DFT results

* hcp Au in P63/mmc: optB88-vdW mean atomic volume 18.0 Å3/atom [observed: volume = 17.77 Å³/atom (diffraction)]